Computed values

crystal  space group  expt.  theory  volume [Å³/atom]
YbAs  Fm-3m  volume = 23.12 Å³/atom (diffraction)  r²SCAN+D4  23.8